We ran HSE06+D3 on C4Cl6 in C2/m (at 1.5 GPa) and found that its V/N is 21 A^3/atom. We ran HSE06+D3 on cubic C4H12Br4FeP in No. 216 (under 2 GPa) and found that its V/N is 13 A^3/atom. When U2Ti in P6/mmm is calculated with HSE, the V/N is 18 A^3/atom. We ran r²SCAN+D3(BJ) on monoclinic C2 Cu1 N2 Se2 in No. 12 (under 1 GPa) and found that its V/N is 17 A^3/atom. When hexagonal Al3 Co1 Hf3 Ni1 Pd1 in No. 174 is calculated with PET-OMat-S (machine-learned potential), the V/N is 16 A^3/atom. When triclinic Al2 As6 B1 Ga1 In2 in No. 1 (Cm atomic arrangement with 30% mixed pairs) is calculated with r²SCAN, the V/N is 23 A^3/atom. We ran GGA-PBEsol on Co6NiTa2V2 in P3m1 (-3% biaxial strain in the (0001) plane) and found that its V/N is 12 A^3/atom. We ran PET-OMAD-S (machine-learned potential) on CaCdZnSe3 in Imm2 and found that its V/N is 28 A^3/atom. When tetragonal As2 Cu2 Hf2 Pb1 Si1 in No. 115 is calculated with mBEEF, the V/N is 17 A^3/atom. When triclinic C15H10O2 in No. 2 (under 2 GPa) is calculated with HSE06+D3(BJ), the V/N is 8 A^3/atom. Measurements on C15H10O2 (P-1) at ambient pressure find a volume of 9.78 Å³/atom (296 K, diffraction). When cubic Cu4 In1 Li1 in No. 216 is calculated with GGA-PBEsol, the V/N is 14 A^3/atom. When orthorhombic Al6 Cu1 Ir2 Ni1 in No. 38 (under 2.5 GPa) is calculated with PET-OMat-S (machine-learned potential), the V/N is 14 A^3/atom. When trigonal B3 Ga3 N4 P2 in No. 156 is calculated with rev-vdW-DF2, the V/N is 11 A^3/atom. We ran GGA-PBEsol on orthorhombic Pb2 S3 Se1 Sn2 in No. 65 and found that its V/N is 25 A^3/atom. When orthorhombic Ge1 La1 Mn1 in No. 59 (spiral order, spins rotating in 90° steps) is calculated with GGA-PBEsol, the V/N is 21 A^3/atom. We ran rVV10 on monoclinic Cl4 H2 Si2 in No. 14 (under 6 GPa) and found that its V/N is 17 A^3/atom. We ran r²SCAN on R-Nb2O5 (-0.75% (100) biaxial strain) and found that its V/N is 14 A^3/atom. As measured, unstrained Nb2O5 (C2/m) has a volume of 14.64 Å³/atom (diffraction). When tetragonal La1 Pd1 Sr3 in No. 107 is calculated with WC, the V/N is 40 A^3/atom. We ran HSE06+D3 on Lu2CCl2 in R-3m (at 3 GPa) and found that its V/N is 19 A^3/atom. When orthorhombic In1 Sc1 Te3 in No. 36 (-3% [100] uniaxial strain) is calculated with MACE-MPA-0+D3(BJ) (machine-learned potential), the V/N is 32 A^3/atom. When monoclinic C14H24N2NiO15P4 in No. 15 (+2% (001) biaxial strain) is calculated with rVV10, the V/N is 10 A^3/atom. When unstrained C14H24N2NiO15P4 (C2/c) is measured, the volume is 9.56 Å³/atom (293 K, diffraction). We ran GGA-PBEsol on tetragonal Ge1 Mn1 Sc1 in No. 139 and found that its V/N is 16 A^3/atom. When rock-salt ZnS (-0.8% (001) biaxial strain) is calculated with GGA-PBEsol, the V/N is 16 A^3/atom. Measurements on unstrained ZnS (4-layer polytype, P63mc) find a volume of 19.81 Å³/atom (diffraction). We ran r²SCAN on orthorhombic Ge3 Lu1 in No. 63 and found that its V/N is 20 A^3/atom. When tetragonal Li1 Lu1 O2 in No. 141 (-0.75% (110) biaxial strain) is calculated with AM05, the V/N is 12 A^3/atom. When LiNbO3-type ZnTiO3 in No. 161 is calculated with r²SCAN, the V/N is 10 A^3/atom. We ran GGA-PBEsol on orthorhombic Ge2 Ir1 Y1 in No. 63 (under 6 GPa) and found that its V/N is 18 A^3/atom. When rhombohedral As4 Ga4 N1 Sb1 in No. 160 is calculated with GGA-PBEsol, the V/N is 21 A^3/atom. We ran PET-OMat-S (machine-learned potential) on Na3Ga in P4/mmm (remark: doubtful: it relaxed to a cell whose proportions differ from the given one's by over 8%) and found that its V/N is 29 A^3/atom. We ran MS-B86bl on tetragonal ordered YAs0.5Sb0.5 in No. 123 and found that its V/N is 27 A^3/atom. We ran GGA-PBEsol on trigonal Al2 Cu3 Nb1 Ni2 in No. 156 and found that its V/N is 13 A^3/atom. We ran GGA-PBEsol on InB3AsSb3 in Amm2 and found that its V/N is 20 A^3/atom.